Computed values

1. SnSi4C (P3m1), (0001) in-plane biaxial strain of +0.8%: DFT (LDA) theoretical band gap 0.00 eV
2. ZnMg2O3 (P-3m1), (11-20) in-plane biaxial strain of +1%: DFT-PBEsol theoretical band gap 2.89 eV
3. AlB2-type YB2 (P6/mmm), -3% uniaxial strain along [11-20], other dimensions held: DFT-PBEsol theoretical band gap 0.00 eV [experiment: unstrained YB2 (P6/mmm): band gap 0 eV (metallic, no gap)]
4. Sc2CdS4 (P1): DFT-HSE06 theoretical band gap 3.20 eV [experiment: Sc2CdS4 (spinel, Fd-3m): band gap 2.3 eV]
5. ordered In0.125Ga0.875S (P3m1): PBE+D3(BJ) theoretical band gap 1.34 eV
6. SnPtS2Se2 (C2/m): HSE03 theoretical band gap 0.88 eV
7. GaSe, sheet: HSE06@PBE theoretical band gap 2.58 eV
8. Li3AgSe2 (R-3m): AM05 theoretical band gap 1.37 eV
9. α-cristobalite-like carbon dioxide (P4_12_12): DFT-HSE06 theoretical band gap 8.86 eV
10. Pb3S2Se (I4/mmm), biaxially strained by +1% in the (001) plane, cell otherwise fixed: DFT-PBE theoretical band gap 0.33 eV
11. Al3ScLa2O9 (Cmmm): DFT-r2SCAN theoretical band gap 2.54 eV
12. ordered Cs0.5Rb0.5Cl (P-3m1): GW (G₀W₀@PBE) theoretical band gap 7.62 eV
13. HfPtS4 (P2/m): optB88-vdW theoretical band gap 0.75 eV
14. rock-salt PbSe (Fm-3m), -0.5% biaxial strain in the (111) plane: DFT-PBEsol (remark: doubtful: the gap is so narrow that the bands may be crossed or inverted) theoretical band gap 0.09 eV [experiment: unstrained PbSe (Fm-3m): band gap 0.27 eV (powder, diffuse reflectance)]
15. tetragonal CsAuBr3 perovskite (I4/mmm): HSE06@PBE theoretical band gap 1.12 eV [experiment: band gap 1.6 eV]
16. Na2CO3 (C2/m), +2.4% biaxial strain in the (001) plane: DFT-PBEsol theoretical band gap 3.70 eV